Calculated properties

r2SCAN+rVV10 run on ReSTe (space group #160) finished: near-Fermi-level density of states (DOS, window half-width ≈ 0.2 eV) = 0.752 states/eV per atom, mean carrier speed at the Fermi energy = 3.112 10⁵ m/s
PET-OMat-S (machine-learned potential) run on AgSbS2 (space group R3m) finished: formation energy = -0.14 eV atom⁻¹ [measured: AgSbS2 (phase not stated): formation enthalpy = -103 kJ/mol (298 K, EMF)]
DFT (PBEsol) run on KLiMoCl6 (space group F-43m) finished: mean atomic volume = 24.4 Å^3/atom
PET-OMat-S (machine-learned potential) run on HfZrNbN3 (space group P-3m1), -1.5% biaxial strain in the (0001) plane finished: mean atomic volume = 11.5 Å^3/atom
optB88-vdW run on cubic BAs (space group F-43m) (remark: without LO-TO splitting) finished: ω_max(Γ) = 682 cm-1 [measured: highest zone-centre phonon = 698 cm⁻¹ (zinc blende, single crystal, 294 K, Raman spectroscopy)]
DFT-LDA run on NbMoCN (space group #156), +2% axial strain in the [11̄00] direction finished: near-Fermi-level density of states (DOS, window half-width ≈ 0.2 eV) = 0.295 states/eV per atom
PW91 run on C15 NaAu₂, pressurized to 2.5 GPa finished: Poisson's ratio (Voigt–Reuss–Hill average) = 0.331, polycrystalline longitudinal sound velocity = 3.578 km/s, shear sound speed (polycrystalline) = 1.797 km/s, elastic Debye temperature θD = 219.5 K
SCAN run on TaCoCr (space group #156) finished: near-Fermi-level density of states (DOS, window half-width ≈ 0.2 eV) = 0.771 states/eV per atom, mean carrier speed at the Fermi energy = 2.648 10⁵ m/s, spin polarization near the Fermi level = -11.16 %, largest single-site spin moment (m_max) = 2.447 μ_B
MACE-MPA-0 (machine-learned potential) run on V₂Te₃ (space group #148) (remark: without LO-TO splitting) finished: ω_max(Γ) = 183 cm-1
DFT (PBEsol) run on zirconium(IV) sulfide (ZrS₂) (space group #225) finished: energy relative to the P21/c phase = 223.6 meV atom⁻¹
PET-OMat-S (machine-learned potential) run on rock-salt chromium mononitride (space group #225) (remark: not the ground state) finished: polycrystalline longitudinal sound velocity = 7.828 km/s, shear sound speed (polycrystalline) = 4.672 km/s, elastic Debye temperature θD = 745.9 K
DFT (PBEsol) run on NaInTe₂ (space group #140), pressurized to 1 GPa finished: mean atomic volume = 28.8 Å^3/atom [measured: NaInTe2 (I4/mcm) at ambient pressure: volume = 31.53 Å³/atom (diffraction)]